HSE06 gives half-Heusler LaPdBi a calculated energy gap of 0.48 eV. Experiment gives it a band gap of 0.05 eV (polycrystal, Arrhenius slope of high-temperature resistivity).

HSE06 gives Lu₂CSe in R3̄m a calculated energy gap of 0.13 eV.

r²SCANh gives Ba₂Sr₂Nb₂O₉ in P3̄m1 a calculated energy gap of 4.31 eV.

r2SCAN gives Ca₃C₂O₅(SO₄)₂ in P2 a calculated energy gap of 5.71 eV.

DD-r²SCANH predicts that Li₂SiO₃ in C222₁ has a calculated energy gap of 9.75 eV.

HSE06 predicts that PtI₃Cl in P1̄ has a calculated energy gap of 1.46 eV.

PBE gives MgMnSiO4 in Pc a calculated energy gap of 2.10 eV.

r²SCAN+U predicts that KFe₂O₃ in P2₁/m has a calculated energy gap of 0.89 eV.

HSE06 predicts that Mg₃CdS₄ in R3̄m has a calculated energy gap of 2.88 eV.

HSE06 predicts that Sr2HgF6 in I4/mmm has a calculated energy gap of 4.60 eV.

r²SCAN+rVV10 predicts that Hf₂OsTe₂ in R3m has a calculated energy gap of 0.00 eV.

HSE06 predicts that BaSrSi₂O₆ in P2₁ has a calculated energy gap of 6.28 eV.

r2SCAN predicts that TaAs in I4₁md has a calculated energy gap of 0.00 eV.

HSE06 gives Cs2SnF6 in Fm-3m a calculated energy gap of 8.16 eV.

HSE06 predicts that Rb2MnSe2 in Ibam has a calculated energy gap of 3.03 eV.

r2SCAN gives LiSc₂Rh in Fm3̄m a calculated energy gap of 0.00 eV.

r²SCAN+rVV10 predicts that Ca₂ScCAs in Pnma has a calculated energy gap of 0.42 eV.

an optimally tuned hybrid with spin-orbit coupling predicts that chalcopyrite AgAlSe2 in I-42d has a calculated energy gap of 2.88 eV. Measurements on it find a band gap of 2.55 eV.

HSE06 gives KCdHfF₇ in Cmcm a calculated energy gap of 7.46 eV.

HSE06 predicts that Ca₂P₂S₆ in P2₁/c has a calculated energy gap of 4.22 eV.

HSE06 predicts that TaOF3 in P-4 has a calculated energy gap of 6.28 eV.

r2SCAN predicts that Na3Ru4Ge4 in I-43m has a calculated energy gap of 0.00 eV.

GW (G0W0@r²SCAN) predicts that K3SbS4 in I-43m (start: r²SCAN) has a calculated energy gap of 4.28 eV.

r²SCAN+rVV10 predicts that K₃InBr₄ in Fmm2 has a calculated energy gap of 2.68 eV.

r2SCAN gives Sr2Pt13Au4 in C2/m a calculated energy gap of 0.00 eV.

HSE06 predicts that cubic Cs₃Sb in Fm3̄m has a calculated energy gap of 1.49 eV. In experiments on it, the band gap is 1.6 eV (DO3).

HSE06 gives Cs₂NiI₄ in P4/mmm a calculated energy gap of 2.00 eV.

HSEsol gives Rb2CuP3S9 in P21 a calculated energy gap of 3.26 eV.

r²SCAN+rVV10 predicts that SiCCl₂F₆ in P4̄2m has a calculated energy gap of 4.49 eV.

r2SCAN gives NaGdTe₂ in R3̄m a calculated energy gap of 1.60 eV.

r2SCAN gives PbZr₃O₈ in P1 a calculated energy gap of 2.46 eV.

r2SCAN gives KCaBi in Pnma a calculated energy gap of 1.44 eV.